Computed values

Crystal, Symmetry, System, Method, Result, lab value
ordered Ga0.75Al0.25Sb (310), No. 215, -, r2SCAN+rVV10, surface energy 0.78 J m⁻², -
Nb3As, P42/n, -, "r2SCAN, from the optical spectrum", ħω_p (Drude) 1.95 eV, -
FeNa4O3, No. 9, -, r2SCAN+U, ΔH_f -1.52 eV/atom, "formation enthalpy = -1206 kJ/mol (298 K, acid solution calorimetry)"
CrMgO4, No. 63, -, r2SCAN meta-GGA, LTC in the direction of easiest heat flow at 300 K from the phonon Boltzmann equation at the r2SCAN level 13.33 W/m-K, -
AgIn2AsTe2, I-4m2, -, Boltzmann equation in r2SCAN+rVV10, "wave-like tunneling fraction of the lattice thermal conductivity at 300 K from the Boltzmann transport equation with r2SCAN 4.00 %; lattice thermal conductivity anisotropy κ_max/κ_min at 300 K (dispersion-corrected r2SCAN) 1.8; κ_lat along the lowest-conductivity axis (T = 300 K, r2SCAN+rVV10) 1.28 W/m-K; mean relative phonon linewidth at 300 K (dispersion-corrected r2SCAN) 4.7 %; κ_l,avg (300 K, phonon BTE, r2SCAN) 1.97 W/m-K", -
Pb4Au, No. 68, -, r2SCAN meta-GGA, incompressibility 46 GPa, -
GaDy3O6, No. 36, -, r2SCAN0, ε_∞ 3.56; lowest zone-centre optical mode frequency 77 1/cm; ω_max(Γ) with LO–TO splitting 715 1/cm, -
Li2SbF5, No. 8, -, optB86b-vdW, ΔH_f -2.73 eV/atom, -
Sc3GaO6, R-3, -, r2SCAN meta-GGA, ε_∞ 4.18; lowest zone-centre optical mode frequency 149 1/cm; ω_max(Γ) with LO–TO splitting 726 1/cm, -
orthorhombic ZnCu2GeS4, -, -, r2SCAN meta-GGA, "r2SCAN-BTE κ_l ∥ a at 300 K 8.99 W/m-K; κ_ph(300 K) parallel to b from the Peierls–Boltzmann equation at the r²SCAN level 7.71 W/m-K; c-axis lattice thermal conductivity at 300 K from the Boltzmann transport equation with r2SCAN 9.31 W/m-K; cutoff MFP giving half of the total lattice thermal conductivity at 300 K by the BTE with the r2SCAN meta-GGA 176.9 nm; r2SCAN-BTE orientationally averaged lattice thermal conductivity at 300 K in the isotopically pure limit 8.76 W/m-K; four-phonon contribution to the total scattering rate of heat-carrying phonons at 300 K (BTE, r2SCAN) 12.8 %", -
Sc6SiSe5, C2/m, -, isotropic Eliashberg theory in r2SCAN, superconducting transition temperature from isotropic Eliashberg theory 0.0 K, -
Al5Cu, No. 63, spin-orbit: if heavy, anisotropic Eliashberg theory in r2SCAN, "anisotropic Migdal–Eliashberg critical temperature T_c (r²SCAN, SOC-corrected where applicable) 0.2 K", -
Fe8Co2Ga, C2/m, -, r2SCAN meta-GGA, incompressibility 179 GPa, -
ordered In0.5Al0.5P, No. 115, -, "a calculation of effective masses (r2SCAN on HSE06's structure, without spin-orbit coupling)", "m*_DOS,e 0.75 m_0; hole density-of-states effective mass 1.08 m_0; average effective mass of holes 0.47 m_0; minimum energy separation to the next conduction band for states near the CBM 0.00 eV; lightest principal electron mass 0.31 m_0; heaviest principal electron mass 0.52 m_0", -
Hf3Cu4Ga4, Immm, (010) surface, r2SCAN meta-GGA, surface energy 1.80 J m⁻², -
Ga2Ce, No. 191, -, r2SCAN meta-GGA, ΔH_f -0.72 eV/atom, "formation enthalpy = -213.3 kJ/mol, or -0.7369 eV/atom (high-temperature direct synthesis calorimetry)"